DFT results

When GeSi2 (space group P3m1) (using the SnSi2 cell parameters) is calculated with r2SCAN, the computed Eg (direct) is 0.750 eV.

We ran PBEsol on cadmium telluride and found that its computed Eg (direct) is 0.623 eV. When it is measured, the band gap is 1.5 eV (sphalerite, at Γ).

When Zn2SnMgO4 (space group C2/m) is calculated with PBE, the computed Eg (direct) is 1.248 eV.

When a sheet of MoTeSe is calculated with HSE06, the computed Eg (direct) is 0.701 eV.

We ran LDA on Ti2Si3C5 (space group R3m) (+3% (0001) biaxial strain) and found that its computed Eg (direct) is 1.363 eV.

We ran PBEsol on SnZr3O8 (space group R-3) and found that its computed Eg (direct) is 3.618 eV.

When ZnGe2HfO5 (space group P3m1) is calculated with HSE06@PBE (remark: doubtful: the step to a band edge, which was taken from another method's bands, may not hold here), the computed Eg (direct) is 1.958 eV.

When a sheet of AsSbSTe2 (+1% in-plane biaxial strain) is calculated with PBE0@PBE, the computed Eg (direct) is 1.829 eV.

When ordered Hg0.5Zn0.5S (space group P3m1) (uniaxially strained by -3% along [11-20]) is calculated with r2SCAN, the computed Eg (direct) is 0.781 eV.

We ran LDA on table salt (under 2 GPa) and found that its computed Eg (direct) is 5.061 eV. Measurements on NaCl (Fm-3m) at ambient pressure find a band gap of 8.8 eV (single crystal, approximate, from Wannier-Mott exciton series limit).

When AlBNSb (space group P-6m2) is calculated with PBE0, the computed Eg (direct) is 0.732 eV.

When TaBiSr2O6 (space group Pmm2) is calculated with HSE06, the computed Eg (direct) is 3.124 eV.

When AlGa2PAs2 (space group Pm) (-2% (001) biaxial strain) is calculated with PBE, the computed Eg (direct) is 1.169 eV.

We ran HSE06@PBE on LuTaO4 (space group P-4m2) and found that its computed Eg (direct) is 5.204 eV.

When calomel (mercury(I) chloride) is calculated with GW (G0W0@PBE), the computed Eg (direct) is 4.369 eV.

When LaYAl2O6 (space group P4/mmm) (+0.75% shear strain between [110] and [001]) is calculated with HSE06@PBE, the computed Eg (direct) is 5.021 eV.

When Al2LuYO6 (space group P-3m1) (-0.8% (10-10) biaxial strain) is calculated with HSE06@PBE, the computed Eg (direct) is 5.670 eV.

We ran HSE06@PBE on K2TlBiCl6 (space group Fm-3m) and found that its computed Eg (direct) is 2.351 eV.

When half-Heusler titanium nickel tin (+1.5% (001) biaxial strain) is calculated with rev-vdW-DF2, the computed Eg (direct) is 1.035 eV.

When zirconium diselenide (space group P42/nmc) is calculated with r2SCAN, the computed Eg (direct) is 0.844 eV. As measured, ZrSe2 (P-3m1) has a smallest direct gap of 1.61 eV.

We ran HSE06@PBE on ordered ZnSe0.75Te0.25 (space group P3m1) and found that its computed Eg (direct) is 1.413 eV.

When AlGa4P2As3 (space group R3m) (+1% (0001) biaxial strain) is calculated with HSE06, the computed Eg (direct) is 1.848 eV.

When TiHfPb2O6 (space group Pmm2) (uniaxially strained by -2% along [010]) is calculated with PBEsol, the computed Eg (direct) is 2.309 eV.

We ran RPBE on AlBN2 (space group R3m) and found that its computed Eg (direct) is 4.072 eV.

When SnCdO2 (space group P4/nmm) is calculated with mBJ, the computed Eg (direct) is 1.631 eV.

When SnSiSe4 (space group C2) (-4.5% biaxial strain in the (010) plane) is calculated with HSE06@PBE, the computed Eg (direct) is 1.574 eV.

We ran PBE on Ti2SrPbO6 (space group P4/mmm) (strained +3% in shear between [110] and [001]) and found that its computed Eg (direct) is 2.011 eV.

We ran PBEsol on AlGaInN3 (space group Cc) and found that its computed Eg (direct) is 1.670 eV.

We ran GW (G0W0@PBE) on argutite (germania) (strained +3.38% in shear between [110] and [001]) and found that its computed Eg (direct) is 3.632 eV. As measured, unstrained GeO2 (rutile, P42/mnm) has a band gap of 4.68 eV.

We ran PBE0 on ordered In0.25Ga0.75N (space group P-43m) and found that its computed Eg (direct) is 2.565 eV. In the lab, In0.25Ga0.75N (alloy, P63mc) shows a band gap of 2.55 eV (film, 105 nm, 295 K, optical transmission).

We ran PBE on HgPbSSe (space group Pmm2) and found that its computed Eg (direct) is 0.877 eV.

When Cd3S2Se (space group Cm) (-2.25% (100) biaxial strain) is calculated with HSE06@PBE, the computed Eg (direct) is 1.731 eV.